Calculated properties

According to r2SCAN, a neutral V_Se center in a sheet of Al4TeSeS2 (supercell of 32 atoms) (remark: doubtful) has an E_vac − E_CBM of 4.01 eV.
At the PBE+D3(BJ) level, a sheet of NbW3S5Se3 (Cm) (1 layer) shows a cleavage energy of 0.61 J/m².
According to LDA, a sheet of Bi2Te3 (R-3m) (2-layer stack) has an E_vac − E_CBM of 4.62 eV. Measurements on Bi2Te3 (R-3m) find an electron affinity of 5.2 eV.
At the PBEsol level, MoWSe2Te2 (Pm) (remark: doubtful: it includes the strain energy of another functional's geometry) shows a heat of formation of -0.41 eV/atom.
According to PBE, a neutral Al vacancy in LaAlO3 (I4/mcm) (40-atom cell) has an average outward displacement of the defect's nearest neighbors of 0.124 Å and a maximum host-atom displacement Δr_max of 0.169 Å.
According to vdW-DF-cx, the (0001) surface plane of β-Si3N4 (7.3-Å-thick slab) has a theoretical band-gap energy of 1.81 eV. In the lab, bulk Si3N4 (cubic spinel, Fd-3m) shows a band gap of 4.8 eV (powder, soft X-ray absorption and emission spectroscopy).
According to r2SCAN+D3(BJ), bcc Ba has a N(E) within ~0.4 eV of E_F of 1.290 states/eV per atom.
According to r2SCAN, Y2O3 (R-3c) has an atomic volume of 14.6 Å³/atom. In the lab, Y2O3 (Ia-3) shows a volume of 14.81 Å³/atom (diffraction).